Calculated properties

With PBE+U, we obtain for EuSn2Si2 (P4_2mc, No. 105) a lattice constant a of 7.164 Å and a lattice parameter c of 10.85 Å.

With MVS, we obtain for bcc indium a calculated bandgap energy of 0.00 eV. As measured, In (phase not stated) has a band gap of 0 eV (a metal, no gap).

Calculations on Ba2SbAsO6 (Cm) with r2SCAN yield a theoretical density of 6.257 g/cm3, a mean distance to the closest neighbouring atom of 2.057 Å, a lattice constant a of 10.44 Å, a b-axis lattice constant of 5.845 Å, a lattice parameter c of 10.42 Å and a β (conventional cell) of 108.7 °.

Calculations on Te2I (C2/m) (+4.5% shear strain between [001] and [010]) with HSE06+D3 yield a calculated bandgap energy of 0.98 eV. Experimentally, unstrained Te2I (phase not stated) has a band gap of 0.69 eV (single crystal, thermal gap from conductivity, electrical conductivity vs temperature).

Calculations on Sr5BiPO2 (Cm) with r2SCAN yield an electron effective mass m* of 0.22 mₑ.

Calculations on 1T'-TaTe2 (C2/m) (-1.5% biaxial strain in the (100) plane) with r2SCAN+D3(BJ) yield a calculated bandgap energy of 0.00 eV. Measurements on unstrained TaTe2 (C2/m) find a band gap of 0 eV (metallic, no gap).

Calculations on PbB2Se4 (I422, No. 97) with HSE06 yield an electron effective mass m* of 0.35 mₑ.

Calculations on MgCdZn4Se6 (P3m1) with SCAN yield a directionally averaged hole effective mass (harmonic mean) of 0.422 mₑ.